First-principles data

Crystal  Space group  System  Theory  Remark  Highest-frequency Γ mode without LO–TO splitting [cm-1]  measured
ordered Mg<sub>0.6</sub>Zn<sub>0.4</sub>S  R-3m  -  r2SCAN  without LO-TO splitting  397  -
Al<sub>3</sub>AsInN<sub>3</sub>  R3m  under biaxial strain of +1.5% in the (0001) plane, other dimensions fixed  MACE-MPA-0 (machine-learned potential)  without LO-TO splitting  692  -
ordered CdSe<sub>0.5</sub>Te<sub>0.5</sub>  I-42d  under 1 GPa  SevenNet-0+D3(BJ) (machine-learned potential)  without LO-TO splitting  184  -
CSn<sub>5</sub>  P3m1  -  HSE06  without LO-TO splitting  539  -
As<sub>6</sub>Mg<sub>4</sub>TaV  Cm  -  PET-OMAD-S (machine-learned potential)  without LO-TO splitting  351  -
TaPb2CGe2  I-4m2  -  HSE06  without LO-TO splitting  519  -
CGe<sub>4</sub>Si  P3m1  under 3 GPa  PBEsol  without LO-TO splitting  649  -
ScSrZn<sub>4</sub>  Pmmm  in the unit cell of CaScZn<sub>4</sub>  HSE06  without LO-TO splitting  233  -
Ba2LaTaO6  R-3  -3% biaxial strain in the (0001) plane, other dimensions held  PBEsol  without LO-TO splitting  834  -
Se<sub>2</sub>TeZn<sub>3</sub>  Imm2  -  r2SCAN  without LO-TO splitting  216  -
tetragonal zircon BiO<sub>4</sub>V  -  +4.5% uniaxial strain parallel to [001]  r2SCAN  without LO-TO splitting  870  unstrained BiO4V (I41/amd): highest zone-centre phonon 858 cm⁻¹ (Raman)
Al<sub>3</sub>Ni  C2/m  +1% uniaxial strain parallel to [100]  PBEsol  without LO-TO splitting  396  -
AsIrLa  I4<sub>1</sub>md  +2% (100) biaxial strain  PET-MAD-S 1.6 (machine-learned potential)  without LO-TO splitting  222  -
tetragonal rutile O<sub>2</sub>Sn  -  under biaxial strain of +3% in the (100) plane, other dimensions fixed  HSE06  without LO-TO splitting  707  unstrained O2Sn (rutile, P42/mnm): highest zone-centre phonon 776 cm⁻¹ (B2g Raman)
BaCdBO3F  P-6  -  PBEsol  without LO-TO splitting  1226  -
Ge<sub>2</sub>Si<sub>2</sub>TiV  F222  -  PET-MAD-S 1.6 (machine-learned potential)  without LO-TO splitting  370  -
rock-salt CsF  Fm-3m  -  PBEsol  without LO-TO splitting  115  CsF (Fm-3m): highest zone-centre phonon 127 cm⁻¹ (film, far-infrared transmission)
Pd<sub>2</sub>Ta  Immm  -0.75% uniaxial strain parallel to [001]  PBEsol  without LO-TO splitting  212  -
AlPtSr<sub>2</sub>  Amm2  -  PBEsol  without LO-TO splitting  311  -
PbS2  Pnnm  -  PBEsol  without LO-TO splitting  486  -
InPt<sub>2</sub>SbTi<sub>2</sub>  I-42d  -  r2SCAN  without LO-TO splitting  263  -
D019 Co<sub>3</sub>W  P6<sub>3</sub>/mmc  -  EAM (force field)  without LO-TO splitting  297  -
BV  Pnma  -  HISS  without LO-TO splitting  826  -
F<sub>5</sub>InSn  Immm  +0.75% (001) biaxial strain  PBEsol  without LO-TO splitting  555  -